Cd (space group I4/mmm); r2SCAN; density of states within about 0.2 eV of the Fermi level: 0.297 states/eV per atom; mean Fermi velocity: 14.63 10⁵ m/s
InGaAsSb (space group R3m), (11-20) surface, 4.3 Å film; PBE; ionization energy: 5.0 eV
Ca<sub>6</sub>N<sub>2</sub>AsP (space group Pmn2<sub>1</sub>); PBE; energy of formation: -1.1 eV/atom
rutile SnO2 (space group P42/mnm); vdW-DF-cx; volume: 13 Å³/atom; vs measured: volume 11.91 Å³/atom (diffraction)
(11-20)-oriented Mg<sub>5</sub>S<sub>3</sub>Se<sub>2</sub> surface (space group R3m), 4.1 Å film; HSE06; ionization energy: 6.9 eV
milotaite (PdSbSe), bromine on the selenium site, 1 in 8; r2SCAN; density of states within about 0.4 eV of the Fermi level: 0.349 states/eV per atom
IrO2 (space group P42/mnm), Ta substituting for Ir, 1 in 8; r2SCAN; lattice constant a: 4.537 Å; lattice constant c: 3.149 Å; mean distance from the doped site to its 6 nearest neighbours: 1.977 Å; change in volume per atom: 1.810 %
CoNi2Si6 (space group P-3m1), (10-10) surface, 9.9 Å film; LDA (remark: doubtful); density of states within about 0.2 eV of the Fermi level: 0.341 states/eV per atom
Mg2In4SbAs (space group Cc); PBEsol (remark: doubtful: the cell and its end members may not have kept one structure); energy of mixing from MgIn2Sb and MgIn2As in the Cm structure: 2.505 meV/atom
BC8 C, substitutional aluminum dopant, 1 in 32; vdW-DF-C09; net spin moment of the cell: 0.963 μB; largest spin moment on one atom: 0.390 μB
Ta<sub>3</sub>ZrC<sub>4</sub> (space group Pm-3m); PBE; density of states within about 0.4 eV of the Fermi level: 0.305 states/eV per atom; highest zone-centre vibration of the computed cell: 646.9 cm⁻¹; energy of mixing from TaC and ZrC in the Fm-3m structure: -7.342 meV/atom
trigonal Se (space group P3<sub>2</sub>21), neutral lattice vacancy, 27-atom cell, from the pure elements; PBE+D4; defect formation energy: 1.5 eV
ZnCdSSe (space group P3m1), under -1.5% of biaxial strain in the (0001) plane (on the ordered crystal's own axes); HSE06@PBE; computed widest gap near the Fermi level: 1.667 eV; computed gap between filled and empty levels: 1.667 eV; vs measured: Cd0.5Zn0.5S0.5Se0.5 (wurtzite, P63mc): band gap 2.43 eV (film, 300 K, optical transmission)
YLaN<sub>2</sub> (space group P4/mmm); PBEsol (remark: doubtful: it includes the strain energy of another functional's geometry); energy of mixing from LaN and YN in the Fm-3m structure: 86.23 meV/atom
(0001)-oriented quartz-type GeO<sub>2</sub> surface, 9.5 Å film; revTPSS (remark: doubtful: it includes the strain energy of another functional's geometry); surface energy: 0.6 J/m2
SnGeSi2O8 (space group P3); rigid-ion Morse (force field); volume: 19 Å³/atom
TiHfGe<sub>2</sub>Si<sub>2</sub> (space group F222), tin on the silicon site, 25% Sn; r2SCAN; density of states within about 0.4 eV of the Fermi level: 0.326 states/eV per atom
PbCdSeTe (space group R3m), neutral Pb vacancy, 28-atom cell, from the pure elements; r2SCAN; defect formation energy: 2.0 eV
TlPt<sub>5</sub>Si (space group P4/mmm), neutral platinum interstitial, under +2.25% of biaxial strain in the (001) plane (on the ordered crystal's own axes), 28-atom cell, from the pure elements; PBE (remark: doubtful: it includes the strain energy of another functional's geometry); defect formation energy: 1.7 eV
SnPtS2Se2 (space group P3m1), Bi substituting for Se (site 1 of 2), 1 in 8; rev-vdW-DF2; lattice constant a: 3.680 Å; lattice constant c: 11.67 Å; mean distance from the doped site to its 3 nearest neighbours: 3.070 Å; change in volume per atom: 1.615 %
SiO<sub>2</sub> (space group P1); HSE06@PBE; computed widest gap near the Fermi level: 7.464 eV; computed gap between filled and empty levels: 7.464 eV; vs measured: SiO2 (amorphous): band gap 8.9 eV (approximate)
(010)-oriented NiFe<sub>3</sub> surface (space group Cmmm), 5.8 Å film; PBEsol; density of states within about 0.2 eV of the Fermi level: 0.898 states/eV per atom; spin polarisation near the Fermi level: -52.58 %; largest spin moment on one atom: 2.807 μB
W2MoGeSi5 (space group Cm); r2SCAN (remark: doubtful: it includes the strain energy of another functional's geometry); energy of formation: -0.3 eV/atom
Mo<sub>2</sub>SeTe<sub>3</sub> (space group P3m1), neutral tellurium vacancy (site 2 of 3), 24-atom cell; rev-vdW-DF2; mean outward shift of the defect site's first shell of neighbours: -0.047 Å; largest shift of a host atom: 0.069 Å
TiSiO<sub>4</sub> (space group P2); AM05; computed widest gap near the Fermi level: 3.694 eV; computed gap between filled and empty levels: 3.694 eV
2H-WSSe, free-standing 2D crystal, 3 layers; PBE+D3(BJ) (remark: doubtful); electron affinity: 3.3 eV
1T-HfS2 (space group P-3m1); PBE+D3(BJ); mean electron mass: 0.56 m_e
ZrCl3 (space group P63/mcm); PBE+D3(BJ) (remark: doubtful); density of states within about 0.4 eV of the Fermi level: 0.274 states/eV per atom
(110)-oriented Nowotny–Juza ZnLiP surface, 14.2 Å film; PBE; surface energy: 0.6 J/m2
Cu<sub>2</sub>Co, slab cut parallel to the (001) plane, about 11 Å thick, with Ru for the outermost Cu; BLYP; density of states within about 0.2 eV of the Fermi level: 1.039 states/eV per atom; largest spin moment on one atom: 0.052 μB
(010)-oriented arsenopyrite FeAsS surface, 11.2 Å film; LDA (remark: doubtful: it includes the strain energy of another functional's geometry); surface energy: 1.7 J/m2
CdZnS<sub>2</sub> (space group P-4m2); PET-OMAD-S+D3(BJ) (machine-learned potential); elastic Debye temperature: 268.6 K